DFT results

Within LDA, In incorporated on the Si sublattice in ordered Ge0.9Si0.1 (No. 160) (sublattice concentration 1/4) (remark: doubtful) is found to have a net spin moment of the cell of 0.000 μB and a largest spin moment on one atom of 0.000 μB.
Within PBEsol, 2H-GaSb is found to have a formation energy of -0.11 eV/atom. In the lab, GaSb (F-43m) shows a formation enthalpy of -41.9 kJ/mol.
Within r2SCAN, a neutral H interstitial defect in Ge1 Si5 (No. 10) (24-atom cell, Si-rich growth conditions) (remark: doubtful: it includes the strain energy of another functional's geometry) is found to have a formation energy of 1.51 eV.
A (11-20) slab of C2 Mo1 Ta1 (No. 187) (thickness t = 7.4 Å) was studied in PBEsol, where its density of states within about 0.2 eV of the Fermi level equals 0.612 states/eV per atom.
Within PBEsol, a neutral vacant Si site (next to 3 Ge and 1 Sn) in ordered Sn0.5Ge0.1Si0.4 (No. 8) (calculated in a cell of 30 atoms) is found to have a density of states within about 0.4 eV of the Fermi level of 0.243 states/eV per atom.
A (100) slab of ordered Sc0.6Al0.4N (No. 12) (thickness t = 13.2 Å) was studied in r2SCAN, where its mean distance to the nearest neighbour equals 2.031 Å, its distance between the film's outermost nuclei equals 12.08 Å and its shortest distance between two atoms equals 1.846 Å.
Within PW91, a thin film exposing the (100) face of Al3 Ta1 (thickness ~8 Å, In replacing the outermost Al atoms) is found to have a density of states within about 0.2 eV of the Fermi level of 0.650 states/eV per atom.
Within rev-vdW-DF2, zinc-blende ZnSe (F-43m) is found to have a volume of 23.5 Å³/atom. As measured, ZnSe (F-43m) has a volume of 22.55 Å³/atom (diffraction).
The (110) surface of MnFePdNi (Pmm2) (8.5 Å film) was studied in LDA (remark: doubtful: it includes the strain energy of another functional's geometry), where its surface energy equals 2.38 J/m2.
Within SevenNet-0 (machine-learned potential), B3 Cs4 Ga1 Se12 (No. 1) is found to have a volume of 32.3 Å³/atom.
A 2D slab of CdI2-type PtO2 (number of layers: 2) was studied in HSE06@PBE, where its calculated smallest direct gap equals 3.550 eV.
Cu incorporated on the Ni sublattice in Fe1 Ni1 Pt2 (No. 123) (sublattice concentration 1/8) was studied in LDA (remark: not the ground state), where its lattice constant a equals 3.788 Å, its lattice constant c equals 3.588 Å, its mean distance from the doped site to its 12 nearest neighbours equals 2.645 Å and its change in volume per atom equals 0.251 %.
A (11-20) slab of Co2 Pd1 (No. 164) (thickness t = 3.9 Å) was studied in LDA, where its calculated band gap equals 0.00 eV.
ordered Mg0.5Cd0.5S (No. 156) was studied in PBE, where its volume equals 24.6 Å³/atom.
Within r2SCAN, a 2D slab of Br1 Ge2 P1 is found to have an ionization potential of 5.72 eV.
A 2D slab of ordered GeI1.25Br0.75 was studied in PBE (remark: doubtful), where its ionization potential equals 5.80 eV.